When La2SbO2 (101) (I4/mmm, tetragonal) (7.7 Å film) is calculated with r²SCAN+SOC (remark: doubtful: it includes the strain energy of another functional's geometry), the surface energy is 0.77 J/m².
We ran DFT (r2SCAN) on La3Bi2Te (Immm, orthorhombic) and found that its volume is 36.1 Å³ per atom.
We ran DFT (PBEsol) on a neutral vacant As site (Va_As) (site 4 of 4) in Ga7P3As4 (Imm2, orthorhombic) (28-atom cell, from the pure elements) and found that its formation energy is 2.91 eV.
When SnGeBi4Te8 (Cm) is calculated with rev-vdW-DF2, the volume is 33.4 Å³ per atom.
We ran DFT (PBEsol) on a neutral vacant Nb site (Va_Nb) in NbMoN2 (Pmma, orthorhombic) (32-atom cell, from the pure elements) and found that its formation energy is 2.81 eV.
When MgY2Cu2 (100) (P4/mbm, tetragonal) (3.8 Å film) is calculated with DFT (LDA) (remark: doubtful: it includes the strain energy of another functional's geometry), the surface energy is 1.58 J/m².
When FeCu8 (001) (I4/mmm, tetragonal) (5.3 Å film) is calculated with DFT (PBEsol) (remark: not the ground state), the density of states within about 0.2 eV of the Fermi level is 0.700 states/eV per atom and the largest spin moment on one atom is 2.987 μB.
We ran hybrid DFT (HSE06) on Hg substituting for Ga (site 2 of 3) in ScFe6Ga6 (C2/m) (1 in 12) and found that its density of states within about 0.4 eV of the Fermi level is 0.365 states/eV per atom, its spin polarisation near the Fermi level is -17.77 %, its net spin moment of the cell is 30.74 μB and its largest spin moment on one atom is 2.971 μB.
When Hg on the Ag site (Hg_Ag) in Ca2AgIn (Fm-3m, cubic) (1 in 8) is calculated with DFT (PBEsol), the substitution energy is -0.72 eV.
We ran hybrid DFT (HSE06) on Sc4GeN3 (P63/mmc, hexagonal) and found that its density of states within about 0.4 eV of the Fermi level is 0.155 states/eV per atom.
We ran DFT (PBEsol) on Mo on the Pt site (Mo_Pt) in cooperite (PtS) (5% Mo) (remark: doubtful: the cells may differ in a second way, such as a distortion that only some of them made, so their differences needn't come from the stated change) and found that its net spin moment of the cell is 0.348 μB and its largest spin moment on one atom is 0.172 μB.
When a neutral vacant O site (Va_O) (site 4 of 9) in Y4Al2O9 (P21/c, monoclinic) (60-atom cell, from the pure elements) is calculated with DFT (PBEsol), the formation energy is 6.09 eV.
When V3Co7 (100) (C2/m, monoclinic) (12.4 Å film) is calculated with DFT (LDA) (remark: doubtful), the work function is 3.78 eV.
We ran rev-vdW-DF2 on Zn2SnGeS6 (R3, rhombohedral) and found that its volume is 20.4 Å³ per atom.
We ran MS0 on iridium on the bismuth site (site 2 of 2) in GeBi₄Te₇ (P3̄m1, no. 164) (1/12 substitution) (remark: doubtful: it includes the strain energy of another functional's geometry) and found that its substitution energy is 0.70 eV.
Experiment gives MnAlGe (P4/nmm) an ordered moment of 1.4 μB (powder, for Mn, neutron diffraction). When Cu2Sb-type MnAlGe (P4/nmm) is calculated with TM, the density of states within about 0.4 eV of the Fermi level is 0.379 states/eV per atom, the spin polarisation near the Fermi level is 5.77 % and the largest spin moment on one atom is 2.137 μB.